orthorhombic CrB / LAK / D(E) averaged from about 0.4 eV below to about 0.4 eV above E$_F$ 0.601 states/eV per atom
Fe3 Se4 [No. 148] / LDA / D(E) averaged from about 0.4 eV below to about 0.4 eV above E$_F$ 0.688 states/eV per atom / electron spin polarization in an energy window around E$_F$ 7.86 % / largest on-site spin moment 1.596 Bohr magnetons [measured: Fe3 Se4 (monoclinic Cr3S4 type, C2/m): ordered moment 2.27 μB (powder, for Fe, 4.2 K, neutron diffraction)]
Al1 La2 Ni8 Rh1 [No. 65] / HSE06 / D(E) averaged from about 0.4 eV below to about 0.4 eV above E$_F$ 0.535 states/eV per atom
ZrTaTiWC4 [Cm] / BEEF-vdW / D(E) averaged from about 0.4 eV below to about 0.4 eV above E$_F$ 0.359 states/eV per atom / enthalpy of mixing ΔH$_{mix}$ from the C2/m end members ZrTi$_2$WC$_4$ and ZrTa$_2$WC$_4$ -13.47 meV per atom
Ir1 Ni1 V6 [No. 200], point defect Cu$_\text{Ir}$, 1/4 substitution / LDA / D(E) averaged from about 0.4 eV below to about 0.4 eV above E$_F$ 1.152 states/eV per atom
Ag4 Al1 Ca2 Zn3 [No. 21], point defect Cd$_\text{Zn}$ (8-fold site), 1/9 substitution / r2SCAN+SOC (remark: doubtful) / D(E) averaged from about 0.4 eV below to about 0.4 eV above E$_F$ 0.398 states/eV per atom
Al1 Ni2 Sc1 [No. 225], point defect Zn$_\text{Ni}$, 1/16 substitution / HSE06 / D(E) averaged from about 0.4 eV below to about 0.4 eV above E$_F$ 0.421 states/eV per atom
LaCdIn2Al4 [P4/mmm] / HSE06 / D(E) averaged from about 0.4 eV below to about 0.4 eV above E$_F$ 0.298 states/eV per atom
C2 Si1 Zr3 [No. 194] / optPBE-vdW / D(E) averaged from about 0.4 eV below to about 0.4 eV above E$_F$ 0.297 states/eV per atom
Mo4 Nb1 [No. 87], point defect Hf$_\text{Nb}$, 1/5 substitution / MS0 / D(E) averaged from about 0.4 eV below to about 0.4 eV above E$_F$ 0.519 states/eV per atom
ordered Hf$_{0.6}$Ti$_{0.4}$Se$_2$ [No. 164], point defect N$_\text{Se}$ (site 3 of 5), 1/30 substitution / rVV10 / D(E) averaged from about 0.4 eV below to about 0.4 eV above E$_F$ 0.302 states/eV per atom
Cu1 La1 Pd1 Zn1 [No. 160], point defect V$_\text{Zn}^{0}$, supercell size: 32 atoms / r²SCAN / D(E) averaged from about 0.4 eV below to about 0.4 eV above E$_F$ 0.549 states/eV per atom
C3 N1 Ti4 [No. 221] / LDA / D(E) averaged from about 0.4 eV below to about 0.4 eV above E$_F$ 0.256 states/eV per atom
Cu2 Pt3 [No. 12] / HSE06 (remark: doubtful: the k-mesh, or the interpolation on it, may be too coarse) / D(E) averaged from about 0.4 eV below to about 0.4 eV above E$_F$ 0.562 states/eV per atom
Au2 In1 Lu2 [No. 127], point defect Cd$_\text{Au}$, 1/12 substitution / HSE06 / D(E) averaged from about 0.4 eV below to about 0.4 eV above E$_F$ 0.460 states/eV per atom
Hf2MnRh [P4/mmm], Fe substituting for Mn, 1 in 8 / r²SCAN / D(E) averaged from about 0.4 eV below to about 0.4 eV above E$_F$ 0.344 states/eV per atom
Ag1 Au1 Hf1 [No. 129] / LDA / D(E) averaged from about 0.4 eV below to about 0.4 eV above E$_F$ 0.410 states/eV per atom
Mg1 Rh1 Zn1 [No. 107], point defect Li$_\text{Mg}$, 1/9 substitution / WC / D(E) averaged from about 0.4 eV below to about 0.4 eV above E$_F$ 0.293 states/eV per atom
Cu2 Ge1 Te3 [No. 8] / r²SCAN / D(E) averaged from about 0.4 eV below to about 0.4 eV above E$_F$ 0.199 states/eV per atom
Ru1 V11 [No. 12] / LDA / D(E) averaged from about 0.4 eV below to about 0.4 eV above E$_F$ 1.334 states/eV per atom
Mo8 Ta1 [No. 139] / HSE06 / D(E) averaged from about 0.4 eV below to about 0.4 eV above E$_F$ 0.431 states/eV per atom
B2 Mo$_{0.5}$W$_{0.5}$ [No. 221], point defect Pb$_\text{Mo}$, dopant: Pb, 6.25% / HSE06 / D(E) averaged from about 0.4 eV below to about 0.4 eV above E$_F$ 0.345 states/eV per atom
Cu2 La3 Ni7 [No. 12], point defect Ag$_\text{Ni}$ (6-fold site), 1/21 substitution / HISS / D(E) averaged from about 0.4 eV below to about 0.4 eV above E$_F$ 0.405 states/eV per atom
kotulskite (PdTe) [P63/mmc], Bi substituting for Te, 1 in 16 / WC / D(E) averaged from about 0.4 eV below to about 0.4 eV above E$_F$ 0.496 states/eV per atom